CaB3O3(OH)5·H2O (P-1): theory against experiment

Density: calculated: r2SCAN+rVV10 2.22 g/cm³ | expt.: 2.125 g/cm³ (meyerhofferite, single crystal, calculated from measured cell, X-ray diffraction); 2.12 g/cm³ (meyerhofferite)
Volume: calculated: r2SCAN+rVV10 8.36 Å³/atom | expt.: 8.74 Å³/atom (diffraction)